Calculated properties

With rVV10, we obtain for HfSiCSn (R3m, no. 160) (remark: without LO-TO splitting) a highest Γ-point phonon frequency of 700 cm⁻¹.
Calculations on wurtzite GaP (under biaxial strain of -1% in the (10-10) plane) with GFN1-xTB (tight binding) (remark: without LO-TO splitting) yield a highest Γ-point phonon frequency of 325 cm⁻¹. When unstrained GaP (F-43m) is measured, the highest zone-centre phonon is 364.2 cm⁻¹ (far-infrared ellipsometry).
With PBE+D3(BJ), we obtain for 2H-WSSe (P63mc, no. 186) (remark: without LO-TO splitting) a highest Γ-point phonon frequency of 416 cm⁻¹. Measurements on WSSe (P3m1) find a highest zone-centre phonon of 422 cm⁻¹ (film, 1 layer, 10 K, Raman).
Calculations on ZnSiN2 (P3m1, no. 156) with MACE-MPA-0 (machine-learned potential) (remark: without LO-TO splitting) yield a highest Γ-point phonon frequency of 963 cm⁻¹.
Calculations on epsilon-InSe ((0001) plane strained biaxially by +3%, remaining dimensions unchanged) with PBE+D3(BJ) (remark: without LO-TO splitting) yield a highest Γ-point phonon frequency of 211 cm⁻¹. In the lab, unstrained InSe (P-6m2) shows a highest zone-centre phonon of 226 cm⁻¹ (Raman scattering).
Calculations on Ba3TaTi2O9 (Cmmm, no. 65) with SevenNet-l3i5 (machine-learned potential) (remark: without LO-TO splitting) yield a highest Γ-point phonon frequency of 604 cm⁻¹.
Calculations on Li6ZnO4 (P42/nmc) (+1.5% biaxial strain in the (001) plane) with RPBE (remark: without LO-TO splitting) yield a highest Γ-point phonon frequency of 664 cm⁻¹.
Calculations on NbTa5 (Cmmm, no. 65) with PET-OMAD-S (machine-learned potential) (remark: without LO-TO splitting) yield a highest Γ-point phonon frequency of 184 cm⁻¹.